AgBi2Sb2 [P-3m1], under 2 GPa by PBEsol → V/N 25.4 Å3/atom
ReSeTe [P-6m2] by PBEsol → mean density of states in a window of roughly ±0.2 eV centred on E_F 0.909 states/eV per atom, degree of spin polarisation around E_F 11.13 %, max. atomic spin moment m_s 0.342 μ_B
GeSb2S4, 2D slab, strained -1% along both in-plane axes by PBEsol → theoretical E_g 0.18 eV
HfZr2N3 [P21/m], uniaxial strain ε = +0.5% along [100] by PET-OMat-S (machine-learned potential) → E(ε) − E(0) 0.262 meV per atom, axial stress under uniaxial loading (tensile positive) 1.403 GPa
C [R-3] by PBEsol → cell parameter a 6.318 Å, lattice constant c 3.846 Å, density ρ 3.600 g/cm3, mean nearest-neighbour (NN) spacing 1.494 Å [observed: C (fcc): density 3.515 g/cm³]
MgCd2Zn3Se6 [P31m] by PET-OMAD-S+D3(BJ) (machine-learned potential) → V/N 24.0 Å3/atom
CdS (cadmium sulfide) [P63mc], initialized in the P63mc phase by PET-MAD-S 1.6 (machine-learned potential) → V/N 25.4 Å3/atom [observed: CdS (F-43m): volume 24.81 Å³/atom (diffraction)]
Fe5Pt2Ni3 [P2/m] by PBEsol → net spin moment 1.59 μB per atom